DFT results

Formula	Symmetry	Case	Theory	Remark	Computed energy gap [eV]	expt.
Ga2InScO6	P-6m2	2/2 superlattice	WC	-	1.6	-
GaSe	-	two-dimensional (2D) nanosheet, two monolayers stacked with a 180° twist, selenium above selenium	LDA	-	1.5	-
BiAg2Li4Sb	P-4m2	1/1 superlattice	PBEsol	-	0.0	-
MoSe2	-	two-dimensional (2D) nanosheet, 180°-twisted bilayer with Se in the hollow position	LDA	-	1.2	-
H2Cd2O2BrCl	P3m1	3/3 superlattice	HSE06@PBE	-	2.7	-
PdNiCo2Si3Ge	Pm	1/1 superlattice	WC	-	0.0	-
MoWO6	P4mm	1 + 1 superlattice	r2SCAN	-	0.5	-
SnS2	-	two-dimensional (2D) nanosheet, bilayer, 0° twist, S atop S	HSE06	-	2.3	-
Sb2FeGaO6	R3	-	PBE	not the ground state	0.7	-
SnTe2	-	two-dimensional (2D) nanosheet, two stacked monolayers, same orientation, tellurium above deeper-lying tellurium	PBE+D3(BJ)	-	0.0	-
SnSb2Te4	-	two-dimensional (2D) nanosheet	rVV10	-	0.6	-
AuCoFe2	Pmmm	-	PBEsol	-	0.0	-
Cu3Ni2Ir	P3m1	-	r2SCAN	-	0.0	-
HfSTe	-	two-dimensional (2D) nanosheet	PBE+D3(BJ)	-	0.0	-
Cr2Se2Te	-	two-dimensional (2D) nanosheet, 180°-twisted bilayer, Te-on-Cr stacking	LDA+U	-	0.0	-
TlLuPI	-	two-dimensional (2D) nanosheet	HSE06	-	3.0	-
PbFCl-type BaFBr	-	-	revPBE	-	5.0	optical gap = 7.6 eV (excitation spectrum threshold)
Zn2SeS	P-4m2	-	HSE06@PBE	-	2.5	-
PbSnSSe	P3m1	3/3 superlattice	vdW-DF-cx	-	0.0	-
BaPbHfSnO6	P4mm	1 + 1 superlattice	LDA	-	2.4	-
MoSSe	-	two-dimensional (2D) nanosheet, bilayer, parallel stacking, S over Mo	HSE06	-	1.4	-
Sn2S2TeSe	P3m1	1/1 superlattice	HSE06	-	0.0	-
zinc-blende GaP	-	-	B3PW91	-	2.7	band gap = 2.24 eV (p-type)
Cu2RbCsS4	Amm2	3/3 superlattice	PBE	-	0.9	-